Calculated properties

Q: What does DFT (PBEsol) give for V₂SbTeS (P2₁/m)?
A: The near-Fermi-level density of states (DOS, window half-width ≈ 0.4 eV) is 0.620 states/eV per atom.

Task: estimate the r2SCAN meta-GGA result for a (0001)-oriented surface of C40 tantalum disilicide (P6₄22) (4.4 Å thick film).
Answer: work function 4.3 eV
When TaSi2 (P6222) is measured, the work function is 4.71 eV (298 K).

Task: estimate the PET-OMat-S (machine-learned potential) result for a neutral Cu vacancy in CuCr2S4 (I41/amd) (28-atom cell, from the pure elements).
Answer: formation energy E_f 1.2 eV

Q: What does DFT (PBEsol) give for a (100)-oriented surface of Ni₂GeSi (Pmn2₁) (10.1 Å thick film)?
A: The avg. NN distance r_NN is 2.277 Å, the distance between the top and bottom atomic planes of the slab is 8.534 Å and the shortest interatomic distance d_min is 2.223 Å.

Q: What does DFT (PBEsol) give for Ge substituting for P (site 1 of 5) in In₄AlP₅ (R3m) (Ge doping level: 20%)?
A: The unit-cell edge length a is 4.112 Å, the lattice parameter c is 51.44 Å, the mean dopant–neighbour distance over the 4 closest atoms is 2.580 Å and the per-atom volume change ΔV/V_0 is 3.132 %.

Task: estimate the AM05 result for a thin (110)-oriented layer of indium phosphide (ca. 8 Å thick, outermost indium exchanged for aluminum).
Answer: near-Fermi-level density of states (DOS, window half-width ≈ 0.2 eV) 0.294 states/eV per atom

Task: estimate the HSE06 hybrid DFT result for nantokite (copper(I) chloride).
Answer: computed band gap 2.5 eV
Experimentally, CuCl (F-43m) has a band gap of 3.39 eV (low temperature, exciton energy plus binding energy, exciton spectroscopy).

Task: estimate the r2SCAN meta-GGA result for a neutral Sn antisite on the Si site (site 2 of 2) in SnSi₂Ge₃ (P3m1) (24-atom host supercell, chemical potentials taken from the elemental phases).
Answer: formation energy E_f 0.1 eV

Task: estimate the DFT (PBEsol) result for a thin (10-10)-oriented layer of AuCdSn₂ (≈12-Å-thick layer with the outermost Sn substituted by Ge, indices in the ordered crystal's lattice basis).
Answer: work function 4.3 eV

Task: estimate the PET-OMat-S (machine-learned potential) result for Ir3Pt (Pm-3m).
Answer: mixing energy relative to Pt and Ir in the Fm-3m structure 85.16 meV per atom

Task: estimate the DFT (PBE) result for a (010)-oriented surface of arsenopyrite iron arsenic sulfide (14.0 Å thick film) (remark: doubtful).
Answer: electron affinity 4.7 eV

Task: estimate the HSE06@PBE result for an atomically thin sheet of aluminum bromide (C2/m) (1L nanosheet).
Answer: computed minimum direct band gap 5.279 eV

Q: What does PBEsol+D3(BJ) give for a sheet of InSe (R3m) (3 layers)?
A: The electron affinity is 4.8 eV.
When InSe (layered, R3m) is measured, the electron affinity is 4.45 eV (few layers).

Task: estimate the HSE06 hybrid DFT result for the (11-20) surface of Li2ClBr (P3m1) (8.0 Å film).
Answer: computed band gap 6.5 eV

Q: What does r2SCAN meta-GGA give for a (110)-oriented surface of ferroelectric sodium nitrite (14.8 Å thick film)?
A: The avg. NN distance r_NN is 1.550 Å, the distance between the top and bottom atomic planes of the slab is 12.76 Å and the shortest interatomic distance d_min is 1.257 Å.

Q: What does HSE06@PBE give for an atomically thin sheet of tin monoxide (Pbcm) (2L)?
A: The computed minimum direct band gap is 2.769 eV.
In experiments on bulk SnO (P4/nmm), the smallest direct gap is 2.5 eV.